Calculated properties

compound, space group, system, functional, V/N [Å3/atom], observed
Sc3Cu2Li, P4/mmm, -, WC, 17.6, -
Hf1 Pt3 Se6 Te2, P3m1, -, r2SCAN+D3(BJ), 23.2, -
Na3InCl6, R3, at 1 GPa, PBEsol, 23.8, -
Co4 Pt1 Ti5, P4/mmm, -, PET-OMat-S (machine-learned potential), 13.7, -
TlC4O2F2, P-1, +0.75% uniaxial strain along [010], r2SCAN, 13.4, "unstrained TlC4O2F2 (P-1): volume = 13.59 Å³/atom (293 K, diffraction)"
Br6 Na2 Pd1, R-3, -, rev-vdW-DF2, 27.3, -
Cr1 Nb1 Pt6, P-6m2, -, HISS, 15.2, -
C15H10O2, P-1, pressurized to 3 GPa, r2SCAN+D3(BJ), 8.0, "C15H10O2 (P-1) at ambient pressure: volume = 9.78 Å³/atom (296 K, diffraction)"